Simulation summary

monoclinic ordered AlP$_{0.375}$As$_{0.625}$ (space group P2, monoclinic) by r²SCAN => electron effective mass 0.31 m_0
orthorhombic Pt$_2$HfSr (space group Amm2, orthorhombic) by LDA => atomic volume 20.8 Å^3/atom
orthorhombic Ti$_2$TaC$_3$ (space group Immm, orthorhombic) by WC (remark: doubtful: it includes the strain energy of another functional's geometry) => formation energy per atom -0.89 eV per atom
trigonal ZrSiCSn (space group P3m1, trigonal) by MACE-MPA-0 (machine-learned potential) (remark: without LO-TO splitting) => highest-frequency Γ mode without LO–TO splitting 692 cm⁻¹
orthorhombic SiO$_2$ (space group Ima2, orthorhombic), P = 8 GPa by PBE+D3 => calculated minimum direct band gap 5.573 eV [measured: SiO2 (P42/mnm) at ambient pressure: optical gap 8.75 eV (single crystal, 290 K, optical absorption threshold)]
KLaSn2O6 (space group P4/mmm) by WC => calculated minimum direct band gap 1.781 eV
monoclinic SbSeS (space group C2/m, monoclinic) by r²SCAN => calculated energy gap 0.85 eV
trigonal AuIn$_2$Cl$_3$ (space group P$\bar{3}$m1, trigonal) by GGA-PBEsol => unit-cell parameter a 4.220 Å, c-axis length 10.18 Å, density 5.639 g/cm3, average nearest-neighbor distance ⟨d$_{NN}$⟩ 2.919 Å